Computed values

crystal  symmetry  theory  mean atomic volume [Å3/atom]  experiment
trilithium niobate (Li₃NbO₄)  P4̄3m, No. 215  r²SCAN  11.3  Li3NbO4 (C2/m): volume = 9.39 Å³/atom (20 K, diffraction)
GdZnAlGe2  P3m1  r²SCAN  20.7  -
alpha-titanium nitride iodide  Pmmn, No. 59  rev-vdW-DF2  20.8  volume = 20.68 Å³/atom (diffraction)
CeIrCu  Pnma, No. 62  r²SCAN  18.4  -
BaCdSe2  I4/mcm  r²SCANh  28.0  -
Ti₂ON  R3̄m, No. 166  GGA-PBE  9.8  -
LiMnCrF₆  Immm, No. 71  GGA-PBE  14.7  -
CaTaF7  Pmmn  HSE  15.4  -
GdNiBi  F-43m  GGA-PBE  23.3  -
NiPdF₄  Cmmm, No. 65  r²SCAN+U  12.6  -
K₃BP₂  Immm, No. 71  GGA-PBE  30.4  K3BP2 (C2/c): volume = 29.20 Å³/atom (diffraction)
alpha-aluminum trihydride  -  r²SCAN  8.3  AlH3 (Pnnm): volume = 9.52 Å³/atom (293 K, diffraction)
SmPd₂In  Fm3̄m, No. 225  r²SCAN  19.9  -
CrTi2VO8  Cmmm  r²SCAN  10.1  -
BaCu2H  P3m1  r²SCAN  19.5  -
Ga2SO2F4(SO4)2  Cm  r²SCAN+rVV10  12.5  -
TaV₂PN  Cmcm, No. 63  r²SCAN  11.9  -
Cs₂Rb₂Sc₃F₁₃  P4/mmm, No. 123  r²SCAN  19.0  -
TlGa₂F₇  I4/mmm, No. 139  r²SCAN  12.3  -
ScFe₂B₂  I4/mmm, No. 139  GGA-PBE  10.4  -
Ti3Rh2In3  P-62m  r²SCAN  17.6  -
Tl₂Ba₂Ca₂Cu₃O₁₀ (Tl-2223)  -  r²SCAN  14.1  -
Mg4FeH6  Cmmm  r²SCAN  9.6  -
CrTeI  Imma, No. 74  r²SCAN+rVV10  29.1  -
Cs₄Nb₂O₇  P3̄m1, No. 164  r²SCAN+rVV10  23.5  -
CaNiGe  P4/nmm, No. 129  r²SCAN  19.1  -
CaMgBe2Se4  I-4  HSE  22.5  -
ScAuGe  P6̄2m, No. 189  r²SCAN  18.2  ScAuGe (P63mc): volume = 18.34 Å³/atom (diffraction)
Na₅Fe₃O₈  P4₃2₁2, No. 96  r²SCAN+U  10.8  -
CaMg₂AlN₃  P6₃mc, No. 186  r²SCAN  12.4  -
Ca₂MnNi₃  R3̄m, No. 166  r²SCAN  16.3  -
PdPt2Zn  Cmmm  r²SCAN  14.7  -